Computed values

crystal & symmetry & system & functional & remark & result & measured \\
\hline
orthorhombic MnNiGe(010) surface & - & 7.3-Å-thick slab & N12 & - & spin polarisation of the electronic states near the Fermi level -36.14 %; maximum atom-resolved spin moment 3.588 Bohr magnetons & - \\
TaVO5 & Pnma & Br substituting for O (site 1 of 4), 1 in 20 & r²SCAN & - & lattice parameter a 11.91 angstrom; lattice constant b 5.654 angstrom; c-axis lattice parameter 7.085 angstrom; average distance from the dopant site to its 2 nearest neighbors 2.659 angstrom; atomic volume change ΔΩ/Ω$_{0}$ 3.390 % & - \\
Co2 Pt1 & I4/mmm & Pt$_\text{Co}^{0}$ defect, 27-atom supercell, Pt-rich conditions & SevenNet-0 (machine-learned potential) & - & formation enthalpy -0.10 eV & - \\
C3 N2 Ti6 & C2/m & - & r²SCAN & - & shortest interatomic distance 2.027 angstrom & - \\
Ge11 Sn1 & R3 & - & LDA & - & density of states within about 0.4 eV of the Fermi energy 0.068 states/eV per atom & - \\
Hg2 Mg1 Te3(010) surface & Imm2 & 13.8-Å-thick slab & HSE & - & theoretical band gap 1.55 eV & - \\
Hf1 Se1 Ti2(110) surface & Cmcm & 9.9-Å-thick slab & GGA-PBEsol & - & density of states within about 0.2 eV of the Fermi energy 0.824 states/eV per atom & - \\
Ag3 Ba4 Li1 Pd4 Zn4 & R3m & - & LDA & - & density of states within about 0.4 eV of the Fermi energy 0.438 states/eV per atom & - \\
Ag1 Au4 & C2/m & - & EAM (force field) & doubtful & bulk elastic modulus 157 GPa & - \\
Sr3V2O8 & R-3m & In substituting for Sr (10-fold site), 1 in 6 & MS0 & doubtful & M$_{tot}$ per cell 0.125 Bohr magnetons; maximum atom-resolved spin moment 0.056 Bohr magnetons & - \\
Sc6Ge2PS3 & P-1 & Cl substituting for S (site 2 of 2), 1 in 9 & HSE & doubtful: it includes the strain energy of another functional's geometry & energy of substitution 1.32 eV & - \\
wurtzite beryllium monoxide & P6$_{3}$mc & - & DD-RSH-CAM & - & energy at which optical absorption first reaches 10 per micrometre 11.84 eV; reflectivity at 589 nm 5.122 %; real refractive index (589 nm) 1.585; extinction coefficient at 589 nm 0.000; real refractive index (193 nm) 1.648; extinction coefficient at 193 nm 0.000 & refractive index = 1.719 (bromellite (wurtzite type), at 589 nm) \\
La3Al2I2 & P-1 & neutral Al vacancy (9-fold site), 28-atom cell, from the pure elements & HSE & doubtful: it includes the strain energy of another functional's geometry & formation enthalpy 2.82 eV & - \\
CaCu4Zn2 & I4/mmm & - & PET-OMAD-S (machine-learned potential) & - & C$_{44}$ 29.13 GPa; polycrystalline Poisson's ratio ν (Hill average) 0.326; polycrystalline longitudinal elastic wave velocity v$_{l}$ 4.472 km s⁻¹; v$_{t}$ (polycrystal) 2.275 km s⁻¹; elastic Debye temperature θ$_{D}$ 313.1 K & - \\
Ba8 P1 Pd3 & R$\bar{3}$m & Se$_\text{P}$ defect, sublattice concentration 1/4 & r²SCAN & - & lattice parameter a 9.323 angstrom; c-axis lattice parameter 22.93 angstrom; average distance from the dopant site to its 6 nearest neighbors 3.260 angstrom; atomic volume change ΔΩ/Ω$_{0}$ 0.061 % & - \\
In3Al5N7P & P3m1 & neutral Al vacancy (site 5 of 5), 48-atom cell, from the pure elements & HSE & doubtful: it includes the strain energy of another functional's geometry & formation enthalpy 0.57 eV & - \\
dinickel silicide(100) surface & P4/nmm & 15.3-Å-thick slab & GGA-PBEsol & - & work function φ 4.81 eV & Ni2Si (Pnma): work function = 4.9 eV \\
Ca3 Ga4 Si2 & C2/m & - & PET-MAD-S 1.6 (machine-learned potential) & - & average volume per atom 21.8 Å^3/atom & - \\
Ge1 Ir1 & Pnma & - & GGA-PBEsol & - & average volume per atom 15.4 Å^3/atom & volume = 15.37 Å³/atom (diffraction) \\
Br3 Ca1 Tl1 & - & In$_\text{Ca}$ defect in a sheet, sublattice concentration 1/6 & HSE & - & energy of substitution 4.63 eV & - \\
Ga2 Ru1 Sc4 Zn1(10$\bar{1}$0) surface & R$\bar{3}$m & 4.0-Å-thick slab & r²SCAN & - & average nearest-neighbor distance 2.682 angstrom; distance between the top and bottom atomic planes of the slab 3.398 angstrom; shortest interatomic distance 2.328 angstrom & - \\
Rh2In3 & P-3m1 & (0001) surface, 21.9 Å film & r2SCAN+SOC & - & density of states within about 0.2 eV of the Fermi energy 0.516 states/eV per atom & - \\
Au1 Cs3 Ge4(100) surface & Pmmn & 14.2-Å-thick slab & r²SCAN & - & CBM depth below vacuum 1.74 eV & - \\
Ag1 Cu8 Ni1 Pt2 & P2/m & - & mBEEF & - & density of states within about 0.4 eV of the Fermi energy 0.556 states/eV per atom & - \\